compound, symmetry, observed, functional, remark, result
chalcopyrite ZnSnAs2, -, Young's modulus = 97.7 GPa, LAK, -, polycrystalline shear modulus G 35.9 GPa; E_iso 88.9 GPa; isotropic Poisson's ratio 0.239; C11 88.0 GPa; C12 40.0 GPa; C13 40.5 GPa
tetragonal Mo5Si3, I4/mcm, "a = 9.642, c = 4.905 Å (W5Si3 type)", r2SCAN0, -, unit-cell parameter a 9.593 Å; length of lattice vector c 4.857 Å
rutile ZnF2, No. 136, "highest zone-centre phonon = 522 cm⁻¹ (rutile, B2g Raman)", r2SCAN+rVV10, without LO-TO splitting, highest Γ-point phonon frequency 530 cm-1
O8 Te3 Zr1, No. 206, -, PBE, -, formation enthalpy -1.6 eV atom⁻¹
β-NiAl, -, "shear modulus = 71.5 GPa (B2, 298 K), Young's modulus = 188 GPa, Poisson's ratio = 0.31 (CsCl type (B2)), C11 = 211.5 GPa (single crystal), C12 = 143 GPa (B2, single crystal, 298 K)", r2SCAN+D4, -, polycrystalline shear modulus G 87.7 GPa; E_iso 227 GPa; isotropic Poisson's ratio 0.292; C11 240 GPa; C12 153 GPa; C13 153 GPa
inverse spinel NiFe2O4, No. 74, "NiFe2O4 (spinel, Fd-3m): bulk modulus = 182 GPa", vdW-DF2, -, compression modulus 156 GPa
B4 W1, No. 194, -, rev-vdW-DF2, -, polycrystalline shear modulus G 209 GPa; E_iso 507 GPa; isotropic Poisson's ratio 0.216; C11 557 GPa; C12 123 GPa; C13 105 GPa
Pb3Bi(PO4)3, Cc, -, HSEsol, -, unit-cell parameter a 10.359 Å; length of lattice vector b 14.623 Å; length of lattice vector c 8.960 Å; β 125.25 degrees
Cs2 Hg3 S4, No. 72, "volume = 29.19 Å³/atom (293 K, diffraction)", MS2, -, volume per atom 30 Å3/atom
wurtzite ZnO, -, "electronic permittivity = 3.72 (wurtzite, low temperature)", PBE+D3, -, high-frequency dielectric constant 5.15
BaV2O6·H2O, No. 19, -, revPBE, it relaxed far from the starting structure, formation enthalpy -2.1 eV atom⁻¹
γ-Ni2SiO4, -, "shear modulus = 106 GPa (spinel, single crystal, 298 K), C11 = 366 GPa (spinel, single crystal, 298 K), C12 = 155 GPa (spinel, single crystal, 298 K); Ni2SiO4 (olivine, Pnma): Poisson's ratio = 0.29 (single crystal, 298 K, Hill average of single-crystal constants, Brillouin scattering)", LAK, -, polycrystalline shear modulus G 103 GPa; E_iso 265 GPa; isotropic Poisson's ratio 0.293; C11 343 GPa; C12 148 GPa; C13 148 GPa
As2 Fe2 Sr1, No. 139, "highest zone-centre phonon = 264 cm⁻¹ (tetragonal ThCr2Si2 type, 300 K, polarized Raman scattering)", optB86b-vdW, without LO-TO splitting, highest Γ-point phonon frequency 293 cm-1
α′-Ga2S3, No. 9, "a = 11.127, b = 6.412, c = 7.038 Å (monoclinic alpha'-Ga2S3, 300 K, powder XRD, on the paper's own axes)", r2SCAN+D3, -, unit-cell parameter a 11.129 Å; length of lattice vector b 6.398 Å; length of lattice vector c 7.022 Å; β 121.06 degrees
rock-salt NaBr, Fm-3m, "bulk modulus = 19.9 GPa (rocksalt, 293 K)", "PET-MAD, Reuss's bound at 300 K, on a structure that the potential relaxed and DFT didn't", -, compression modulus 20 GPa
monoclinic ZnAs2, -, "band gap = 0.98 eV (300 K, exciton line in transmission plus binding energy)", MS2, -, theoretical E_gap 0.6 eV